Calculated properties

When Ga3AlO6 (No. 8) (uniaxially strained by -1.6% along [010]) is calculated with GLLB-SC, the calculated band gap is 4.8 eV. In experiments on Al0.5Ga1.5O3 (alloy, monoclinic beta, C2/m), the band gap is 5.15 eV (film, XPS energy loss onset).
When Ti3SiO8 (No. 12) is calculated with HSE06, the calculated band gap is 3.0 eV.
When Sr2TiSnO6 (No. 225) is calculated with PBE0 (remark: doubtful: the k-points may have missed a band edge, or a crossing of bands), the calculated band gap is 5.5 eV.
When ZrTi3Si2Ge2 (Pm) (+1.6% biaxial strain in the (010) plane) is calculated with r2SCAN, the calculated band gap is 0.0 eV.